27R-SiC (No. 160)
functional: non-SCC DFTB (tight binding)
atomic volume: 10.5 Å^3/atom
experiment: volume = 10.34 Å³/atom (27-layer polytype, diffraction)

Ru$_{6}$GaSn (No. 187)
functional: GGA-PBEsol
atomic volume: 14.2 Å^3/atom

defect chalcopyrite CdIn$_{2}$Se$_{4}$
functional: vdW-DF-cx
atomic volume: 28.3 Å^3/atom

NaSrTa2O6 (Cmmm), +2% biaxial strain in the (001) plane
functional: LAK
atomic volume: 13.3 Å^3/atom

Ba2ZrTiO6 (Fm-3m), -1.5% uniaxial strain along [110]
functional: AM05
atomic volume: 13.5 Å^3/atom

ordered Si$_{1.5}$Ge$_{1.5}$N$_{4}$ (No. 146)
functional: PET-OMat-S+D3(BJ) (machine-learned potential)
atomic volume: 10.5 Å^3/atom

NbMoGe$_{2}$Si$_{2}$ (No. 22), uniaxially strained by -0.75% along [100]
functional: GGA-PBE
atomic volume: 15.1 Å^3/atom

Ru$_{5}$Pt$_{3}$ (No. 187)
functional: r²SCAN
atomic volume: 14.3 Å^3/atom

Ga3AlO6 (Cm), -1% uniaxial strain along [010]
functional: PET-OMat-S+D3(BJ) (machine-learned potential)
atomic volume: 10.3 Å^3/atom

Au6GaAlH12 (R-3m), at 1 GPa
functional: rev-vdW-DF2
atomic volume: 13.1 Å^3/atom

Mo (Fm-3m)
functional: EAM (force field)
atomic volume: 17.5 Å^3/atom
experiment: Mo (Im-3m): volume = 15.59 Å³/atom (diffraction)

Sr$_{2}$AlSbO$_{6}$ (No. 225)
functional: GGA-PBE
atomic volume: 12.1 Å^3/atom

PbSeO$_{3}$ (No. 11), uniaxially strained by +1% along [100]
functional: rev-vdW-DF2
atomic volume: 16.0 Å^3/atom
experiment: unstrained PbSeO3 (P21/m): volume = 16.00 Å³/atom (diffraction)

InZnSiN3 (Cc), +2.4% biaxial strain in the (001) plane
functional: GGA-PBEsol
atomic volume: 12.2 Å^3/atom

TiGeSi$_{2}$O$_{8}$ (No. 71), +2% biaxial strain parallel to (100)
functional: GGA-PBEsol
atomic volume: 9.1 Å^3/atom

CdSnO$_{3}$ (No. 155), -1.5% biaxial strain parallel to (0001)
functional: GGA-PBEsol
atomic volume: 12.7 Å^3/atom

KBiSn2O6 (C2/m)
functional: r²SCAN+D3(BJ)
atomic volume: 17.8 Å^3/atom

ordered Ta$_{0.5}$Nb$_{0.5}$O$_{2}$ (No. 14)
functional: GGA-PBE
atomic volume: 12.0 Å^3/atom

Pb$_{3}$ZrTi$_{2}$O$_{9}$ (No. 65), at p = 7.5 GPa
functional: MACE-MPA-0 (machine-learned potential)
atomic volume: 12.8 Å^3/atom

Co$_{4}$HfNbSi$_{4}$ (No. 65), +2.4% biaxial strain parallel to (010)
functional: LDA
atomic volume: 12.8 Å^3/atom

ordered Sn$_{1.5}$Ge$_{0.5}$SiN$_{4}$ (No. 6), at p = 6 GPa
functional: PET-MAD-S 1.6 (machine-learned potential)
atomic volume: 12.9 Å^3/atom

ordered Ga$_{0.2}$Al$_{0.8}$As (No. 160)
functional: GFN1-xTB (tight binding)
atomic volume: 22.1 Å^3/atom

HfTiO4 (Pmmm), -0.75% uniaxial strain along [010]
functional: PET-OMat-S (machine-learned potential)
atomic volume: 11.7 Å^3/atom

Li3Al2 (R-3m), +3% biaxial strain in the (0001) plane
functional: GGA-PBE
atomic volume: 17.2 Å^3/atom